According to PBEsol, AuAg9InSb in Pm has a formation energy of -0.03 eV/atom.
At the PBEsol level, Sn<sub>3</sub>CdO<sub>4</sub> in P4mm (remark: doubtful: it includes the strain energy of another functional's geometry) shows a formation energy of -1.10 eV/atom.
At the PET-OMat-S (machine-learned potential) level, spinel Co<sub>3</sub>O<sub>4</sub> (-3% (001) biaxial strain) shows a volume of 9.4 Å³/atom. Experiment gives unstrained Co3O4 (Fd-3m) a volume of 9.43 Å³/atom (301 K, diffraction).
At the PBEsol level, WSeO6 in P4mm (on the lattice of WMoO6) shows a mean distance from the Se site to its 5 nearest neighbours of 1.814 Å.
According to PBE, AlIn<sub>2</sub>P<sub>2</sub>As in P3m1 has a bulk modulus of 62 GPa.
At the LAK level, Ni<sub>2</sub>PdPtSi<sub>4</sub> in Pm (-2% (010) biaxial strain) shows a density of states within about 0.2 eV of the Fermi level of 0.278 states/eV per atom.
At the PET-OMAD-S (machine-learned potential) level, SbBN<sub>2</sub> in P3m1 shows a volume of 10.6 Å³/atom.
At the PET-OMAD-S (machine-learned potential) level, Pt<sub>2</sub>PbS<sub>2</sub>Te in P-4m2 shows an elastic constant C44 of 5.46 GPa.
According to LDA, hexagonal antiperovskite Ba<sub>3</sub>NaN (under +4.5% shear between [0001] and [1-100]) has a density of states within about 0.2 eV of the Fermi level of 0.810 states/eV per atom.
According to LDA, Sr2TiMnO6 in P4/mmm (P4/mmm order with 67% unlike pairs) (remark: doubtful) has a density of states within about 0.4 eV of the Fermi level of 0.100 states/eV per atom and a spin polarisation near the Fermi level of 59.83 %.
According to GFN1-xTB (tight binding), ordered Si<sub>0.5</sub>Ge<sub>0.4</sub>Sn<sub>0.1</sub> in R3m (-0.8% (0001) biaxial strain) has a density of states within about 0.2 eV of the Fermi level of 0.089 states/eV per atom, an energy relative to the unstrained cell of 1.435 meV/atom and a mean in-plane stress, positive in tension of -1.153 GPa.
At the rev-vdW-DF2 level, FeNiSSe in Pmm2 (-1% biaxial strain in the (001) plane) shows a longest distance from Fe to its first shell of neighbours of 2.577 Å and a strain normal to the (001) plane of 1.007 %.
At the HSE06@PBE level, In2SeS in Pmn21 (at 2 GPa) shows a computed smallest direct gap of 1.932 eV.
According to PET-MAD-S 1.6 (machine-learned potential), Hg2Cd4Se3Te3 in P3m1 has an elastic constant C44 of 10.21 GPa, a Poisson's ratio (Hill average) of 0.364, a longitudinal speed of sound in a polycrystal of 3.041 km/s, a transverse speed of sound in a polycrystal of 1.406 km/s and an elastic Debye temperature of 148.2 K.
According to MACE-MPA-0+D3(BJ) (machine-learned potential), β-SiC ((001) biaxial strain, ε<sub>∥</sub> = -3%, ε<sub>⊥</sub> = 0) has an energy relative to the unstrained cell of 31.58 meV/atom and a mean in-plane stress, positive in tension of -17.46 GPa.
According to PBE, a 2D sheet of TaWS<sub>2</sub>Te<sub>2</sub> (remark: doubtful: it includes the strain energy of another functional's geometry) has a formation energy of -0.52 eV/atom.
At the r2SCAN level, α-W<sub>2</sub>C in P-3m1 (+0.8% (0001) biaxial strain) shows a volume of 12.6 Å³/atom.
According to r2SCAN, AlMo<sub>2</sub>Zr<sub>3</sub>N<sub>6</sub> in P3m1 has a density of states within about 0.4 eV of the Fermi level of 0.341 states/eV per atom.
At the GFN1-xTB (tight binding) level, MoW<sub>3</sub>S<sub>6</sub>Se<sub>2</sub> in P3m1 (under uniaxial strain of -1.5% in the [11-20] direction) shows an electron effective mass of 0.92 m_e.
According to PBE, Sc<sub>2</sub>CuInO<sub>4</sub> in P-6m2 has a bulk modulus of 121 GPa.
According to r2SCAN, Nb2O5 in P2/m (-3% uniaxial strain along [010]) has a lattice constant a of 3.878 Å, a lattice constant b of 3.737 Å, a lattice constant c of 6.662 Å, a density of 4.657 g/cm³, a mean distance to the nearest neighbour of 1.898 Å and a shortest distance from O to its first shell of neighbours of 1.896 Å. In the lab, Nb2O5 (P2/m) shows a = 21.08, b = 3.83, c = 19.33 Å (298 K, powder X-ray diffraction, on the paper's own axes). In the lab, unstrained Nb2O5 (H-Nb2O5, P2/m) shows a density of 4.55 g/cm³.
According to HSE06, a 2D sheet of ordered Cd<sub>0.5</sub>Zn<sub>0.5</sub>Cl<sub>2</sub> (under an in-plane biaxial strain of +1%) has an ionization potential of 8.88 eV.
At the MACE-MPA-0 (machine-learned potential) level, LiLaCdP2 in Pmmm (at 10 GPa) shows a volume of 18.0 Å³/atom.
At the LDA level, 1T-HfSe<sub>2</sub> in P-3m1 shows a lowest optical phonon at the zone centre (negative if imaginary) of 97.22 cm⁻¹.
At the PBEsol level, Ti8C5 in R-3m (+0.5% biaxial strain in the (11-20) plane) shows a density of states within about 0.4 eV of the Fermi level of 0.508 states/eV per atom, an energy relative to the unstrained cell of 0.776 meV/atom and a mean in-plane stress, positive in tension of 1.941 GPa.
At the MS2 level, B2 RbI shows a volume of 43.5 Å³/atom. In the lab, RbI (Fm-3m) shows a volume of 49.21 Å³/atom (diffraction).
At the PBE level, HoEr2CoGe3 in C2/m shows a volume of 20.3 Å³/atom.
According to PBEsol, ordered Mg<sub>0.5</sub>Cd<sub>0.5</sub>Se in P3m1 (at the lattice parameters of MgCdS<sub>2</sub>) has a computed band gap of 1.68 eV.
According to PBE, MnAs<sub>2</sub>O<sub>6</sub> in P-31m (under uniaxial strain of -2.4% in the [11-20] direction) has a largest spin moment on one atom of 4.518 μB, an energy relative to the unstrained cell of 5.132 meV/atom and a uniaxial stress, positive in tension of -6.086 GPa.
At the vdW-DF-C09 level, PtBaP in P2<sub>1</sub>3 (under uniaxial strain of +1.5% in the [111] direction) shows a density of states within about 0.4 eV of the Fermi level of 0.400 states/eV per atom.
At the PBEsol level, ordered Sc<sub>0.6</sub>Al<sub>0.4</sub>N in C2/m shows a shortest distance from Al to its first shell of neighbours of 2.083 Å and a longest distance from Al to its first shell of neighbours of 2.221 Å.
At the rigid-ion Morse (force field) level, Ti<sub>2</sub>SiGeO<sub>8</sub> in Immm (+1% (001) biaxial strain) shows an energy relative to the unstrained cell of 3.677 meV/atom and a mean in-plane stress, positive in tension of 6.000 GPa.